DFT results

Cu2Co3O4 in Pca21, No. 29
functional: r2SCAN+U
maximum local magnetic moment: 2.46 Bohr magnetons
spontaneous magnetization: 0.00 T
magnetic energy difference ΔE = E_other − E_FM (lowest-energy other order): -43 meV per magnetic atom

GdIn2O4 in P31m, No. 157
functional: r²SCAN
remark: the magnetic order is undecided
maximum local magnetic moment: 6.87 Bohr magnetons
spontaneous magnetization: 0.26 T
absolute value of the spin polarization at E_F: 0.00 %
magnetic energy difference ΔE = E_other − E_FM (lowest-energy other order): -3 meV per magnetic atom

ZrTi2Nb in P21/m, No. 11
functional: r²SCAN
maximum local magnetic moment: 0.76 Bohr magnetons
spontaneous magnetization: 0.00 T
absolute value of the spin polarization at E_F: 0.00 %

orthorhombic SrRuO3
functional: r²SCAN
maximum local magnetic moment: 1.13 Bohr magnetons
spontaneous magnetization: 0.38 T
absolute value of the spin polarization at E_F: 100 %
magnetic energy difference ΔE = E_other − E_FM (lowest-energy other order): 81 meV per magnetic atom
experiment: ordered moment = 1.4 μB (perovskite, for Ru, neutron diffraction), saturation magnetisation = 0.25 T (orthorhombic, 0 K)

CrMoN2 in P-3m1, No. 164
functional: r²SCAN
maximum local magnetic moment: 2.08 Bohr magnetons
spontaneous magnetization: 0.00 T
absolute value of the spin polarization at E_F: 0.00 %
magnetic energy difference ΔE = E_other − E_FM (lowest-energy other order): -262.2 meV per magnetic atom

ZrVGe2 in Pnnm, No. 58
functional: r²SCAN
remark: the magnetic order is undecided
maximum local magnetic moment: 1.10 Bohr magnetons
spontaneous magnetization: 0.08 T
absolute value of the spin polarization at E_F: 3 %

Mg2VO4 in Imma
functional: r²SCAN
maximum local magnetic moment: 0.76 Bohr magnetons
spontaneous magnetization: 0.00 T
magnetic energy difference ΔE = E_other − E_FM (lowest-energy other order): -15 meV per magnetic atom

HfTiFe4 in F-43m
functional: r²SCAN
maximum local magnetic moment: 2.49 Bohr magnetons
spontaneous magnetization: 0.99 T
absolute value of the spin polarization at E_F: 4 %

NiFeAl2S5 in Cm, No. 8
functional: r2SCAN+rVV10
maximum local magnetic moment: 3.26 Bohr magnetons
spontaneous magnetization: 0.00 T
magnetic energy difference ΔE = E_other − E_FM (lowest-energy other order): -133 meV per magnetic atom

YFeSc2O6 in Pna21, No. 33
functional: r2SCAN+U
maximum local magnetic moment: 3.73 Bohr magnetons
spontaneous magnetization: 0.00 T
magnetic energy difference ΔE = E_other − E_FM (lowest-energy other order): -138 meV per magnetic atom

Fe3Sn in Pm-3m, No. 221
functional: r²SCAN
maximum local magnetic moment: 2.81 Bohr magnetons
spontaneous magnetization: 1.65 T
absolute value of the spin polarization at E_F: 14 %
experiment: Fe3Sn (P63/mmc): ordered moment = 2.27 μB (single crystal, for Fe, 2 K, SQUID saturation magnetisation per Fe), saturation magnetisation = 1.48 T (300 K)

Mo2O3 in P63/mcm
functional: r2SCAN+U
maximum local magnetic moment: 1.63 Bohr magnetons
spontaneous magnetization: 0.00 T
magnetic energy difference ΔE = E_other − E_FM (lowest-energy other order): -444.3 meV per magnetic atom

Cs4MnFe3O8 in P21/m, No. 11
functional: HSE
maximum local magnetic moment: 3.72 Bohr magnetons
spontaneous magnetization: 0.00 T
magnetic energy difference ΔE = E_other − E_FM (lowest-energy other order): -230 meV per magnetic atom

Na2IrSiO6 in P21/c, No. 14
functional: HSE
maximum local magnetic moment: 1.10 Bohr magnetons
spontaneous magnetization: 0.00 T
magnetic energy difference ΔE = E_other − E_FM (lowest-energy other order): -97 meV per magnetic atom

Ti3CrO in Pm-3m, No. 221
functional: r²SCAN
maximum local magnetic moment: 3.23 Bohr magnetons
spontaneous magnetization: 0.37 T
absolute value of the spin polarization at E_F: 35 %
magnetic energy difference ΔE = E_other − E_FM (lowest-energy other order): 33 meV per magnetic atom

MnNi6Be3Si2 in P4/nmm, No. 129
functional: r²SCAN
maximum local magnetic moment: 3.74 Bohr magnetons
spontaneous magnetization: 0.00 T
absolute value of the spin polarization at E_F: 0.00 %
magnetic energy difference ΔE = E_other − E_FM (lowest-energy other order): -77 meV per magnetic atom

Ti15FeC15N in R-3m, No. 166
functional: r²SCAN
maximum local magnetic moment: 2.31 Bohr magnetons
spontaneous magnetization: 0.00 T
absolute value of the spin polarization at E_F: 0.00 %
magnetic energy difference ΔE = E_other − E_FM (lowest-energy other order): -15 meV per magnetic atom

FeTi3S6 in P-31c
functional: r²SCAN
maximum local magnetic moment: 3.30 Bohr magnetons
spontaneous magnetization: 0.15 T
absolute value of the spin polarization at E_F: 49 %
magnetic energy difference ΔE = E_other − E_FM (lowest-energy other order): 23.2 meV per magnetic atom
experiment: FeTi3S6 (phase not stated): saturation moment per atom = 0.21 μB (saturation moment, per intercalated metal atom)

YSnVS5 in P21
functional: r2SCAN+rVV10
maximum local magnetic moment: 1.70 Bohr magnetons
spontaneous magnetization: 0.00 T
magnetic energy difference ΔE = E_other − E_FM (lowest-energy other order): -7 meV per magnetic atom

Ti2ReO6 in P42/mnm
functional: r²SCAN
maximum local magnetic moment: 0.44 Bohr magnetons
spontaneous magnetization: 0.00 T
absolute value of the spin polarization at E_F: 0.00 %
magnetic energy difference ΔE = E_other − E_FM (lowest-energy other order): -11 meV per magnetic atom

CoGeMo2Se6 in P1, No. 1
functional: r2SCAN+rVV10
maximum local magnetic moment: 2.06 Bohr magnetons
spontaneous magnetization: 0.00 T
magnetic energy difference ΔE = E_other − E_FM (lowest-energy other order): -179 meV per magnetic atom

MnFe2Pd in P4/mmm
functional: r²SCAN
maximum local magnetic moment: 4.18 Bohr magnetons
spontaneous magnetization: 1.63 T
absolute value of the spin polarization at E_F: 50 %
magnetic energy difference ΔE = E_other − E_FM (lowest-energy other order): -26 meV per magnetic atom

CaVSiO4F in C2/c
functional: r2SCAN+U
maximum local magnetic moment: 1.54 Bohr magnetons
spontaneous magnetization: 0.00 T
magnetic energy difference ΔE = E_other − E_FM (lowest-energy other order): -3 meV per magnetic atom

FeGa2AlO6 in P-6m2, No. 187
functional: r2SCAN+U
maximum local magnetic moment: 3.65 Bohr magnetons
spontaneous magnetization: 0.00 T
magnetic energy difference ΔE = E_other − E_FM (lowest-energy other order): -335 meV per magnetic atom

Bi2Fe2O7 in P1, No. 1
functional: r2SCAN+U
remark: the magnetic order is undecided
maximum local magnetic moment: 3.89 Bohr magnetons
spontaneous magnetization: 0.67 T
absolute value of the spin polarization at E_F: 100 %
magnetic energy difference ΔE = E_other − E_FM (lowest-energy other order): 2 meV per magnetic atom

Co2Si in I4/mcm
functional: r²SCAN
maximum local magnetic moment: 1.28 Bohr magnetons
spontaneous magnetization: 0.00 T
absolute value of the spin polarization at E_F: 0.00 %
magnetic energy difference ΔE = E_other − E_FM (lowest-energy other order): -19 meV per magnetic atom

TiMnAuP in P4/nmm, No. 129
functional: r2SCAN+rVV10
remark: the magnetic order is undecided
maximum local magnetic moment: 4.20 Bohr magnetons
spontaneous magnetization: 0.15 T
absolute value of the spin polarization at E_F: 37 %
magnetic energy difference ΔE = E_other − E_FM (lowest-energy other order): -4 meV per magnetic atom

Nb3V2N6 in P63/mcm, No. 193
functional: r²SCAN
maximum local magnetic moment: 0.71 Bohr magnetons
spontaneous magnetization: 0.12 T
absolute value of the spin polarization at E_F: 77 %
magnetic energy difference ΔE = E_other − E_FM (lowest-energy other order): 17 meV per magnetic atom

CaCr6Sn in P21/m, No. 11
functional: r²SCAN
maximum local magnetic moment: 3.07 Bohr magnetons
spontaneous magnetization: 0.00 T
absolute value of the spin polarization at E_F: 0.00 %

Ta2WO7 in C2/m, No. 12
functional: r2SCAN+rVV10
remark: the magnetic order is undecided
maximum local magnetic moment: 0.54 Bohr magnetons
spontaneous magnetization: 0.05 T
absolute value of the spin polarization at E_F: 30 %
magnetic energy difference ΔE = E_other − E_FM (lowest-energy other order): -6 meV per magnetic atom

Mg2HgNi3O6 in R-3m
functional: r2SCAN+U
maximum local magnetic moment: 1.70 Bohr magnetons
spontaneous magnetization: 0.00 T
magnetic energy difference ΔE = E_other − E_FM (lowest-energy other order): -4 meV per magnetic atom

Ir2MoO7 in Cmc21, No. 36
functional: r2SCAN+rVV10
remark: the magnetic order is undecided
maximum local magnetic moment: 0.17 Bohr magnetons
spontaneous magnetization: 0.00 T
absolute value of the spin polarization at E_F: 5 %
magnetic energy difference ΔE = E_other − E_FM (lowest-energy other order): 0.0 meV per magnetic atom